First-principles data

rVV10 predicts that COS (R3m) (at 1 GPa) (remark: without LO-TO splitting) has a highest Γ-point phonon frequency of 1960 cm⁻¹. When COS (R3m) is measured, the highest zone-centre phonon is 2004 cm⁻¹ (film, 65 K, infrared transmission at normal incidence).
PET-OMat-S (machine-learned potential) predicts that FeNi9Zn2 (P4/mmm, No. 123) (remark: without LO-TO splitting) has a highest Γ-point phonon frequency of 282 cm⁻¹.
MACE-MPA-0 (machine-learned potential) predicts that Cs2MoCl4IBr (I4mm, No. 107) (remark: without LO-TO splitting) has a highest Γ-point phonon frequency of 293 cm⁻¹.
SevenNet-0 (machine-learned potential) gives La6GeBi2 (Amm2, No. 38) (remark: doubtful; without LO-TO splitting) a highest Γ-point phonon frequency of 144 cm⁻¹.
DFT (PBEsol) predicts that TlZnSbBr6 (P312) (remark: without LO-TO splitting) has a highest Γ-point phonon frequency of 179 cm⁻¹.
DFT (PBEsol) predicts that B1 rubidium fluoride (remark: without LO-TO splitting) has a highest Γ-point phonon frequency of 147 cm⁻¹. Measurements on it find a highest zone-centre phonon of 156 cm⁻¹ (far-infrared reflection).
PET-OMAD-S (machine-learned potential) gives BaIn4P2 (C2/m, No. 12) (remark: without LO-TO splitting) a highest Γ-point phonon frequency of 254 cm⁻¹.
PET-OMat-S (machine-learned potential) predicts that Co2AuSn (P4/mmm) (-2% biaxial strain in the (100) plane) (remark: without LO-TO splitting) has a highest Γ-point phonon frequency of 236 cm⁻¹.